Cs1 Ga1 Se3 (Cc, No. 9) / GLLB-SC / theoretical minimum direct band gap: 3.463 eV; vs lab value: Cs1 Ga1 Se3 (monoclinic, one-dimensional chains with diselenide units, P21/c): band gap 2.17 eV (powder, UV/vis diffuse reflectance)
Ag1 Cl2 F4 Fr1 Sn1 (C2, No. 5), +1.6% biaxial strain in the (001) plane / HSE06 / theoretical minimum direct band gap: 4.396 eV
F2 H1 Tl1 (P6₃/mmc, No. 194) / HSE06 / theoretical minimum direct band gap: 5.640 eV / harmonic average of the effective mass of holes over crystal directions: 2.882 m_e / G_Hill: 3.59 GPa / Hill-averaged Young's modulus: 10.17 GPa / elastic constant C11: 25.28 GPa / elastic constant C12: 16.20 GPa
cubic cesium lead tribromide (Pm3̄m, No. 221) / PBEsol / theoretical minimum direct band gap: 1.380 eV
Ce1 Ni1 Si1 (P6₃/mmc, No. 194), on the lattice of CeNiGe / HSE06 / theoretical minimum direct band gap: 0.579 eV / largest on-site spin moment: 0.000 Bohr magnetons
Br1 La1 Se1 (Pnma, No. 62) / LDA / theoretical minimum direct band gap: 1.394 eV
C15H10O2 (P-1) / evGW0@r2SCAN / theoretical minimum direct band gap: 3.789 eV
In7 Te10 (R32, No. 155), at 1.5 GPa / HSE06 / theoretical minimum direct band gap: 1.781 eV
GeS₂ (germanium(IV) sulfide) (I4̄2d, No. 122), +1% biaxial strain in the (100) plane / HSE06 / theoretical minimum direct band gap: 3.848 eV / harmonic average of the effective mass of holes over crystal directions: 0.680 m_e / energy relative to the unstrained structure: 0.893 meV/atom / average in-plane normal stress (+ tensile, − compressive): 0.573 GPa
WTe₂ (tungsten telluride) (P6̄m2, No. 187), -1.5% biaxial strain in the (0001) plane, other dimensions held / LDA / theoretical minimum direct band gap: 1.145 eV
GeBi2Sb2Te7 (P-3m1), -2.25% uniaxial strain along [11-20] / HSE06@PBE / theoretical minimum direct band gap: 0.433 eV
Hf2 S6 Sn1 (P3̄m1, No. 164) / rev-vdW-DF2 / theoretical minimum direct band gap: 1.584 eV